Simulation summary

CuAg intermetallic [Pmmn, orthorhombic]
functional: PBEsol
calculated band gap: 0.0 eV

gold chromium indium oxide Au2CrInO4 [C2/m, monoclinic]
functional: HSE06
remark: not the ground state
calculated band gap: 1.3 eV

SrAl4O7 [C2/c], +2% uniaxial strain along [010], other dimensions held
functional: DD-r²SCANH
calculated band gap: 7.5 eV
experiment: SrAl4O7 (C2/c): optical gap = 5.11 eV (powder, doped with 15% Dy3+, combustion synthesis, UV absorption)

strontium palladium telluride SrPdTe [F-43m, cubic]
functional: MS1
calculated band gap: 0.2 eV

SnCdNa2STe3 [Cm, monoclinic], lattice fixed to that of Na2ZnSnSTe3
functional: HSE06
calculated band gap: 1.2 eV

copper germanide Cu5Ge [R32, rhombohedral], (0001) biaxial strain, ε = +1.6%
functional: HSE06
calculated band gap: 0.0 eV

La2NiCu intermetallic [Amm2, orthorhombic], lattice fixed to that of La2PdCu
functional: r2SCAN
calculated band gap: 0.0 eV

Mg3HgS4 [Cmmm], +5.4% shear strain between [100] and [010]
functional: GLLB-SC
calculated band gap: 1.1 eV

CaYCuAl intermetallic [F-43m, cubic], lattice fixed to that of CaYCuGa
functional: HSEsol
calculated band gap: 0.0 eV

TiRuPtAl intermetallic [I-4m2, tetragonal]
functional: HISS
calculated band gap: 0.0 eV

orthorhombic silicon disulfide, ε_[100] = -0.5%, uniaxial
functional: HSE06+D3
remark: doubtful: the k-points may have missed a band edge, or a crossing of bands
calculated band gap: 4.0 eV

Al3As2Sb [I-4m2, tetragonal], -4.5% biaxial strain in (001), no Poisson relaxation
functional: HSE06
calculated band gap: 1.4 eV

GeSeH2 [Cm]
functional: DD-RSH-CAM
calculated band gap: 3.2 eV

ordered Sc0.5In0.25Al0.25N [Pm, monoclinic], ε = +2% along [010], all other strain components zero
functional: r2SCAN
calculated band gap: 2.1 eV

Tl3VSe4 [I-43m]
functional: TM
calculated band gap: 1.6 eV

C2H3CuClN [P21/m], on the lattice of C2H3AuClN
functional: HSE06+D3(BJ)
calculated band gap: 4.7 eV

ordered In0.25Ga0.75N [Pmm2, orthorhombic], at 8 GPa
functional: HSEsol
calculated band gap: 2.2 eV
experiment: In0.25Ga0.75N (alloy, P63mc): band gap = 2.55 eV (film, 105 nm, 295 K, optical transmission)

Hf4CN [I-4m2, tetragonal]
functional: HSE06
calculated band gap: 0.0 eV

lithium oxide (Li2O) [P42/mnm, tetragonal], (001) biaxial strain, ε = +2%
functional: TASK
calculated band gap: 5.5 eV
experiment: unstrained Li2O (Fm-3m): band gap = 8.0 eV (single crystal)

MgNbZn2 [Fm-3m]
functional: HSE06
calculated band gap: 0.0 eV

beryllium oxide (BeO) [P42/mnm, tetragonal], ε_[100] = +4.5%, uniaxial
functional: HSE06
calculated band gap: 8.9 eV
experiment: unstrained BeO (bromellite, P63mc): band gap = 10.2 eV

Sb3GaS4Te2 [Cm, monoclinic]
functional: SOGGA
calculated band gap: 0.0 eV

chalcopyrite copper gallium diselenide, (110) biaxial strain, ε = +2.25%
functional: TM
calculated band gap: 0.3 eV
experiment: unstrained CuGaSe2 (I-42d): band gap = 1.68 eV (bulk)

scheelite-type YVO4 [I41/a], +2% uniaxial strain along [001]
functional: r2SCAN
calculated band gap: 3.2 eV
experiment: unstrained YVO4 (I41/amd): band gap = 3.5 eV